ScSi2TaO8 (I-4m2) by LAK -> calculated smallest direct gap 4.761 eV
1T-chromium disulfide by LDA (remark: doubtful: it includes the strain energy of another functional's geometry) -> energy relative to the R-3m structure 43.64 meV/atom
LuIn$_3$ (Pm$\bar{3}$m, No. 221) by PET-OMat-S (machine-learned potential) (remark: without LO-TO splitting) -> highest zone-center phonon frequency 131 cm-1
zinc-blende indium antimonide by PBEsol -> Vickers hardness (empirical estimate) 3.037 GPa, longitudinal speed of sound in a polycrystal 3.500 km/s, transverse speed of sound in a polycrystal 1.884 km/s, elastic Debye temperature 192.1 K; vs lab value: Knoop hardness 2.16 GPa, longitudinal speed of sound 3.7 km/s, transverse speed of sound 1.91 km/s (293 K), Debye temperature 205 K (from elastic constants, ultrasonic elastic constants at low temperature)
In$_3$AlGa$_2$P$_6$ (P31m, No. 157), -2% biaxial strain in the (0001) plane by PBEsol -> lattice constant a 6.774 Å, lattice constant c 6.659 Å, density 4.372 g/cm³, mean distance to the nearest neighbour 2.389 Å, shortest distance from Ga to its first shell of neighbours 2.351 Å, longest distance from Ga to its first shell of neighbours 2.381 Å
ordered Ba$_{0.5}$Sr$_{0.5}$TiO$_3$ (Fm$\bar{3}$m, No. 225), -1.2% biaxial strain in the (001) plane by PBE -> mean electron effective mass 0.57 m_e
Cu$_3$TaAs$_2$I$_2$ (Cc, No. 9) by PET-OMat-S (machine-learned potential) -> bulk modulus 24 GPa
Hf3Zr2Se6Te4 (P3m1) by PBE+D3(BJ) -> density 7.275 g/cm³, mean distance to the nearest neighbour 2.741 Å, lattice constant a 3.769 Å, lattice constant c 31.58 Å, mean distance from the Zr site to its 6 nearest neighbours 2.824 Å
10H-zinc sulfide, started as P63mc by HSE06 -> calculated smallest direct gap 3.415 eV; vs lab value: ZnS (zincblende, F-43m): band gap 3.8 eV (direct)
TaNbCo4 (P-6m2), spins alternating (11-20) planes by PBE (remark: doubtful) -> largest spin moment on one atom 0.000 μB
NbFe$_6$Ge$_6$ (P6/mmm, No. 191), +3% shear strain between [1-100] and [0001] by PET-OMat-S (machine-learned potential) -> energy relative to the unstrained cell 2.673 meV/atom, shear stress 2.076 GPa
Na3Li2Cl5 (C2/m) by AM05 (remark: without LO-TO splitting) -> highest zone-center phonon frequency 288 cm-1
ordered W$_{0.75}$Mo$_{0.25}$S$_{0.75}$Se$_{1.25}$ (P3m1, No. 156), -3.6% biaxial strain in the (0001) plane, other dimensions held by CHGNet 0.3.0+D3(BJ) (machine-learned potential) -> energy relative to the unstrained cell 34.62 meV/atom, mean in-plane stress, positive in tension -8.119 GPa
WSeTe, 2D sheet by PBE -> ionization energy 4.8 eV
tungsten trioxide (Pm$\bar{3}$m, No. 221), +1.6% uniaxial strain along [001] by LAK -> volume 14 Å³/atom; vs lab value: unstrained WO3 (P21/c): volume 13.22 Å³/atom (diffraction)
Mo$_5$CrN$_6$ (C2/m, No. 12), -2% biaxial strain in the (001) plane by PBEsol -> volume 9 Å³/atom
cesium hexafluoroantimonate (R$\bar{3}$, No. 148) by PBE+D3(BJ) -> mean electronic relative permittivity 2.261, long-wavelength refractive index (mean over directions) 1.504, birefringence (extraordinary less ordinary index) 0.013; vs lab value: refractive index 1.406 (powder, at 589 nm, along c, grain immersion in white light)
Zr$_2$N (P4$_2$/mnm, No. 136), +3.6% uniaxial strain along [001] by SCAN -> density of states within about 0.2 eV of the Fermi level 0.484 states/eV per atom
Ga$_2$InBN$_4$ (Pm, No. 6) by HSE06@PBE -> calculated band gap 2.5 eV
MnCrF$_4$ (Cmmm, No. 65) by PET-OMat-S (machine-learned potential) -> volume 14 Å³/atom
Pt$_3$Zn$_3$Sn$_2$ (Pmm2, No. 25), +2% biaxial strain in the (010) plane by PBEsol -> volume 17 Å³/atom
Pd$_3$Li$_3$Al$_2$ (Pmm2, No. 25) by PET-OMat-S (machine-learned potential) -> lowest optical phonon at the zone centre (negative if imaginary) 82.83 cm⁻¹
BaCo2Bi2O (P4/mmm), -2.25% biaxial strain in the (001) plane by PBEsol -> density of states within about 0.2 eV of the Fermi level 1.064 states/eV per atom, spin polarisation near the Fermi level -32.28 %, largest spin moment on one atom 1.263 μB
ordered GeS$_{0.5}$Se$_{0.5}$, 2D sheet, -1.2% biaxial strain in its plane by PBEsol -> energy relative to the unstrained cell 2.840 meV/atom, mean in-plane stress, positive in tension -0.916 N/m